Computed values

Q: What does DFT-PBEsol give for platinum lead fluoride (PtPbF6) (R-3) (remark: without LO-TO splitting)?
A: The highest-frequency Γ mode without LO–TO splitting is 580 cm⁻¹.

Task: estimate the PET-OMat-S (machine-learned potential) result for Al5PSb4 (R3m) (remark: without LO-TO splitting).
Answer: highest-frequency Γ mode without LO–TO splitting 410 cm⁻¹

Q: What does DFT-PBEsol give for cesium hexachlorotitanate (P-3m1) (remark: without LO-TO splitting)?
A: The highest-frequency Γ mode without LO–TO splitting is 318 cm⁻¹.

Q: What does MACE-MPA-0 (machine-learned potential) give for AuCuGa (P3m1) (remark: without LO-TO splitting)?
A: The highest-frequency Γ mode without LO–TO splitting is 176 cm⁻¹.

Task: estimate the DFT-PBEsol result for Ba3SrAg4Se6 (Cm) (-1.5% biaxial strain in the (100) plane, other dimensions held) (remark: without LO-TO splitting).
Answer: highest-frequency Γ mode without LO–TO splitting 183 cm⁻¹

Q: What does MACE-MPA-0+D3(BJ) (machine-learned potential) give for ScAcTeO6 (P312) (-2% uniaxial strain along [0001]) (remark: without LO-TO splitting)?
A: The highest-frequency Γ mode without LO–TO splitting is 686 cm⁻¹.

Task: estimate the DFT-PBEsol result for Zn4MgS3Te2 (I-4m2) (remark: without LO-TO splitting).
Answer: highest-frequency Γ mode without LO–TO splitting 336 cm⁻¹

Task: estimate the DFT-PBEsol result for sodium niobium sulfide (NaNbS2) (P-6m2) (remark: without LO-TO splitting).
Answer: highest-frequency Γ mode without LO–TO splitting 416 cm⁻¹

Task: estimate the DFT-PBEsol result for CdIn2Se4 (I-42m) (remark: without LO-TO splitting).
Answer: highest-frequency Γ mode without LO–TO splitting 211 cm⁻¹

Q: What does PET-OMat-S (machine-learned potential) give for CoPt5Fe2 (I4/mmm) (remark: without LO-TO splitting)?
A: The highest-frequency Γ mode without LO–TO splitting is 219 cm⁻¹.

Q: What does DFT-PBEsol give for Al4Ga3P6Sb (R3m) (remark: without LO-TO splitting)?
A: The highest-frequency Γ mode without LO–TO splitting is 451 cm⁻¹.

Q: What does DFT-r2SCAN give for rubidium gold fluoride (Rb2AuF) (Cmcm) (remark: without LO-TO splitting)?
A: The highest-frequency Γ mode without LO–TO splitting is 238 cm⁻¹.

Q: What does optPBE-vdW give for BeCdSeTe (Pmm2) (+0.5% biaxial strain in the (100) plane) (remark: without LO-TO splitting)?
A: The highest-frequency Γ mode without LO–TO splitting is 441 cm⁻¹.

Q: What does DFT-r2SCAN give for K4HClBr2 (P2/m) (+0.75% biaxial strain in the (001) plane) (remark: without LO-TO splitting)?
A: The highest-frequency Γ mode without LO–TO splitting is 481 cm⁻¹.

Q: What does HISS give for the Pt-Ag-Cu compound PtAg2Cu (Cmmm) (remark: without LO-TO splitting)?
A: The highest-frequency Γ mode without LO–TO splitting is 216 cm⁻¹.

Q: What does PET-OMAD-S (machine-learned potential) give for the Ir-Ga compound IrGa2 (Fm-3m) (remark: without LO-TO splitting)?
A: The highest-frequency Γ mode without LO–TO splitting is 183 cm⁻¹.

Q: What does rVV10 give for Hf2ZrSSe5 (P3m1) (-0.5% uniaxial strain along [11-20]) (remark: without LO-TO splitting)?
A: The highest-frequency Γ mode without LO–TO splitting is 301 cm⁻¹.

In the lab, unstrained SiO2 (P42/mnm) shows a highest zone-centre phonon of 966.2 cm⁻¹ (Raman).
Task: estimate the Tersoff (force field) result for β-cristobalite silica (I-42d) (+4.5% biaxial strain in the (110) plane) (remark: without LO-TO splitting).
Answer: highest-frequency Γ mode without LO–TO splitting 1195 cm⁻¹

Q: What does DFT-HSE06 give for AcNaSbH (P-6m2) (remark: without LO-TO splitting)?
A: The highest-frequency Γ mode without LO–TO splitting is 857 cm⁻¹.

Task: estimate the DFT-HSE06 result for the Nb-Ir-Ga compound NbIr2Ga (I4/mmm) (remark: without LO-TO splitting).
Answer: highest-frequency Γ mode without LO–TO splitting 238 cm⁻¹

In experiments on Si0.75Ge0.25 (diamond-type random alloy, Fd-3m), the highest zone-centre phonon is 502 cm⁻¹ (film, 300 K, Raman scattering).
Q: What does optB88-vdW give for GeSi3 (P2/m) (-1.5% biaxial strain in the (010) plane, other dimensions held) (remark: without LO-TO splitting)?
A: The highest-frequency Γ mode without LO–TO splitting is 506 cm⁻¹.

Task: estimate the DFT-r2SCAN result for Al4PAsSb2 (R3m) (+1.2% shear strain between [1-100] and [11-20]) (remark: without LO-TO splitting).
Answer: highest-frequency Γ mode without LO–TO splitting 424 cm⁻¹

Q: What does DFT-PBEsol give for thallium niobium selenide (Tl3NbSe4) (I-43m) (remark: without LO-TO splitting)?
A: The highest-frequency Γ mode without LO–TO splitting is 313 cm⁻¹.

Task: estimate the PET-OMAD-S (machine-learned potential) result for Y6P3TeS2 (C2/m) (+2.25% shear strain between [100] and [010]) (remark: without LO-TO splitting).
Answer: highest-frequency Γ mode without LO–TO splitting 357 cm⁻¹

Q: What does DFT-PBEsol give for yttrium scandium aluminum nitride (YScAl2N4) (R3m) (remark: without LO-TO splitting)?
A: The highest-frequency Γ mode without LO–TO splitting is 704 cm⁻¹.

Q: What does EAM (force field) give for the Ta-Mo-Co compound Ta3MoCo2 (Fmm2) (remark: without LO-TO splitting)?
A: The highest-frequency Γ mode without LO–TO splitting is 316 cm⁻¹.

Q: What does PET-OMat-S (machine-learned potential) give for Nb4Se3S (P-6m2) (remark: without LO-TO splitting)?
A: The highest-frequency Γ mode without LO–TO splitting is 327 cm⁻¹.

Task: estimate the DFT-HSE06 result for the Mg-Pd-Ga-Al compound Mg3PdGa2Al3 (P-62m) (remark: without LO-TO splitting).
Answer: highest-frequency Γ mode without LO–TO splitting 297 cm⁻¹

Task: estimate the MACE-MPA-0+D3(BJ) (machine-learned potential) result for mercury zinc telluride (Hg3ZnTe4) (Amm2) (remark: without LO-TO splitting).
Answer: highest-frequency Γ mode without LO–TO splitting 159 cm⁻¹

Q: What does DFT-r2SCAN give for NaMgRhH6 (F-43m) (remark: without LO-TO splitting)?
A: The highest-frequency Γ mode without LO–TO splitting is 2031 cm⁻¹.

Task: estimate the DFT-r2SCAN result for GaAlIn4P4Sb2 (P1) (on the lattice of In4AlGaAs4Sb2) (remark: without LO-TO splitting).
Answer: highest-frequency Γ mode without LO–TO splitting 372 cm⁻¹

Task: estimate the DFT-PBEsol result for K2Li2SeTe (P4mm) (+2.4% uniaxial strain along [110]) (remark: without LO-TO splitting).
Answer: highest-frequency Γ mode without LO–TO splitting 344 cm⁻¹